First-principles data

NbHf3C4 in Pm-3m, no. 221 / DFT (PBE) / bulk modulus B 252 GPa
wurtzite InAs / r2SCAN meta-GGA / G_VRH 28.35 GPa / VRH-averaged elastic modulus E 73.02 GPa / elastic tensor component C11 98.84 GPa / elastic tensor component C12 42.13 GPa / elastic tensor component C13 29.76 GPa / elastic tensor component C33 115.0 GPa; vs experiment: InAs (F-43m): shear modulus = 29.5 GPa (isotropic average of measured elastic constants), Young's modulus = 74 GPa
InAl2BP4 in P3m1, -0.75% uniaxial strain along [0001] / GFN1-xTB (tight binding) / atomic volume 20 Å³ per atom
Ga3InN4 in P3m1, no. 156 / DFT (PBE) / bulk modulus B 154 GPa
cubic ZrPbO3, Pmmm initial structure / DFT (PBEsol) / energy per atom referenced to the P4mm structure 36.86 meV/atom
CdCl2, free-standing 2D crystal / DFT-LDA / mean 2D Young's modulus 28.76 N/m
CuAlO2 in P4mm / DFT (PBE) / density of electronic states g(E) within roughly 0.2 eV on either side of the Fermi level 0.288 states/eV per atom / Fermi velocity averaged over the Fermi surface 1.671 10⁵ m/s
MoRuN2 in P4/mmm, no. 123 / DFT (PBEsol) / crystal density 9.545 g/cm³ / average nearest-neighbor distance 2.125 angstrom / cell parameter a 3.035 angstrom / length of lattice vector c 4.249 angstrom / average Ru-site bond length (6 nearest neighbors) 2.139 angstrom
VLaO3 in Pm-3m, no. 221, 2 GPa / SCAN / density of electronic states g(E) within roughly 0.2 eV on either side of the Fermi level 0.581 states/eV per atom / near-EF spin polarization 100 % / largest local magnetic moment (spin contribution) 1.733 μB; vs experiment: VLaO3 (distorted perovskite) at ambient pressure: ordered moment = 1.3 μB (for V, 4.2 K, neutron diffraction)
Zn4S3Se in Pm, no. 6 / HSE06@PBE / computed band gap Eg 2.9 eV
InSc5N6 in P-6m2 / TPSS / CBM effective mass 0.59 m₀
elpasolite Cs2LiYCl6 in Fm-3m, -1.6% uniaxial strain along [001] / DFT-LDA / computed band gap Eg 4.7 eV; vs experiment: unstrained Cs2LiYCl6 (Fm-3m): band gap = 7.5 eV (estimate from optical spectroscopy)
1T-PdTe2, +2% uniaxial strain parallel to [1-100] / MACE-MPA-0 (machine-learned potential) / energy difference ΔE with respect to the unstrained lattice 1.903 meV/atom / longitudinal stress in uniaxial tension (+) or compression (−) 1.222 GPa
Ta in Im-3m, no. 229, under biaxial strain of +4.5% in the (110) plane / TPSS / atomic volume 19 Å³ per atom; vs experiment: unstrained Ta (Im-3m): volume = 18.06 Å³/atom (diffraction)
SnMnLa2O6 in C2/m, no. 12, +2% uniaxial strain parallel to [100] / vdW-DF-cx+U / largest local magnetic moment (spin contribution) 4.557 μB
ZrSi3C2Ge2 in R3m, no. 160 / LAK / computed band gap Eg 0.0 eV
Th2CeO6 in Immm, +1.6% uniaxial strain along [001] / r2SCAN meta-GGA (remark: doubtful) / CBM effective mass 5.89 m₀
TaPb2RuO6 in Fm-3m, no. 225 / SevenNet-l3i5 (machine-learned potential) / atomic volume 13 Å³ per atom
TiS2, free-standing 2D crystal, at the lattice parameters of TiSe2 / r2SCAN meta-GGA / valence band maximum below the vacuum level 6.5 eV
GeTiO4 in F-43m, no. 216, at the lattice parameters of GeSiO4 / r2SCAN meta-GGA / CBM effective mass 0.71 m₀
Sn5SbAs6 in Cm, no. 8, under biaxial strain of +0.5% in the (100) plane / vdW-DF-cx / density of electronic states g(E) within roughly 0.4 eV on either side of the Fermi level 0.396 states/eV per atom
NbTaCSi in R3m, at 10 GPa / DFT (PBEsol) / density of electronic states g(E) within roughly 0.2 eV on either side of the Fermi level 0.656 states/eV per atom / Fermi velocity averaged over the Fermi surface 5.174 10⁵ m/s
NiSi3P4 in I-42m, no. 121, +1.5% uniaxial strain parallel to [110] / PET-OMAD-S (machine-learned potential) / energy difference ΔE with respect to the unstrained lattice 1.349 meV/atom / longitudinal stress in uniaxial tension (+) or compression (−) 1.773 GPa
Pt3PdGe2Si2 in Pm, no. 6, under biaxial strain of -1.2% in the (001) plane / revPBE / density of electronic states g(E) within roughly 0.2 eV on either side of the Fermi level 0.273 states/eV per atom